monoclinic C10H24N2NiO6 (#5), at a pressure of 1 GPa / TASK / magnetization M: 0.0 μ_B/atom
orthorhombic La3LuCo4Sn2 (#38), at a pressure of 4.5 GPa / r²SCAN (remark: doubtful: it relaxed to a cell whose proportions differ from the given one's by over 8%) / magnetization M: 0.4 μ_B/atom
rhombohedral Rb2MoWCl12 (#166) / MGGAC / magnetization M: 0.1 μ_B/atom
Hf4ZrMn5 (P4/mmm), spins alternating (100) planes / PBEsol (remark: doubtful) / magnetization M: 0.0 μ_B/atom
trigonal Co3SiGe2 (#164) / PBEsol+SOC / magnetization M: 0.3 μ_B/atom
K2PdCu2Cl8 (C2/m) / HSE06 / magnetization M: 0.2 μ_B/atom
tetragonal UCo2Ge2 (#139) / rVV10 / magnetization M: 0.6 μ_B/atom
monoclinic TiMnTe4 (#12), at a pressure of 2 GPa / rev-vdW-DF2 / magnetization M: 0.4 μ_B/atom
cubic VPd3 (#221), (001) biaxial strain, ε = +0.5% / r²SCAN-L / magnetization M: 0.3 μ_B/atom
FeCo2B4 (Immm) / HISS / magnetization M: 0.6 μ_B/atom
rhombohedral Co3Pd2 (#166), ferromagnetic / SOGGA11 / magnetization M: 1.2 μ_B/atom
tetragonal Ti3Co4Al (#123) / r²SCAN / magnetization M: 0.4 μ_B/atom
cubic VCo (#221), +1.5% uniaxial strain parallel to [111] / LDA / magnetization M: 0.8 μ_B/atom
orthorhombic RbV4O9 (#40) / r²SCAN / magnetization M: 0.2 μ_B/atom
trigonal TlNiAlF6 (#149), (0001) biaxial strain, ε = +2.4% / PBEsol+U / magnetization M: 0.2 μ_B/atom
NaReF6 (R-3m) / PBEsol+SOC / magnetization M: 0.2 μ_B/atom
tetragonal Ta2Ag9Ni (#139), ordered I4/mmm structure with 67% unlike-atom pairs / r²SCAN+rVV10 / magnetization M: 0.2 μ_B/atom
tetragonal Mn6CoAl (#123) / WC (remark: doubtful) / magnetization M: 0.8 μ_B/atom
tetragonal Ti3Cr2C2N3 (#107), at a pressure of 8 GPa / LDA / magnetization M: 0.3 μ_B/atom
Mn4Hg2SeTe5 (Cm) / HSE06 / magnetization M: 1.7 μ_B/atom
L12 PtNi3, (111) biaxial strain, ε = -1% / TM (remark: doubtful) / magnetization M: 0.6 μ_B/atom [measured: unstrained PtNi3 (Cu3Au type, Pm-3m): saturation moment per atom = 0.415 μB (0 K, ordered state)]
tetragonal Co4Al3 (#139) / r²SCAN / magnetization M: 0.8 μ_B/atom
orthorhombic CsUZrTe5 (#51), applied [001]–[010] shear of +0.75% / TM (remark: doubtful) / magnetization M: 0.2 μ_B/atom
tetragonal Co2Al2Cu3 (#107) / HSE06 / magnetization M: 0.4 μ_B/atom
monoclinic MnTiVO4 (#8), (010) biaxial strain, ε = +0.8% / r²SCAN / magnetization M: 0.4 μ_B/atom
MoRuIrO6 (P3m1), -1.2% biaxial strain in the (0001) plane / HSE06 / magnetization M: 0.2 μ_B/atom
B20 MnGe, (111) biaxial strain, ε_∥ = +2%, ε_⊥ = 0 / r²SCAN / magnetization M: 1.3 μ_B/atom [measured: unstrained MnGe (B20, P213): saturation moment per atom = 0.95 μB (in a saturating field, 5 K, approximate; field-induced technical saturation above about 13 T, helimagnet, magnetization curves)]
tetragonal Au3Ni5 (#119), ferromagnetic / HSE06 / magnetization M: 0.6 μ_B/atom
cubic VFeCoGa (#216) / LDA (remark: doubtful: the smearing may have much effect on the result) / magnetization M: 0.1 μ_B/atom
L10 NiFe, +2.25% uniaxial strain parallel to [110] / LDA / magnetization M: 1.5 μ_B/atom [measured: unstrained Fe0.5Ni0.5 (alloy, Fm-3m): saturation moment per atom = 1.65 μB (magnetisation)]
FeMn2Si2 (Immm) / HSE06 (remark: doubtful: it relaxed to a cell whose proportions differ from the given one's by over 8%) / magnetization M: 1.9 μ_B/atom
tetragonal MnRh2In (#123), (001) biaxial strain, ε = +1% / rMS-RPBEl / magnetization M: 1.1 μ_B/atom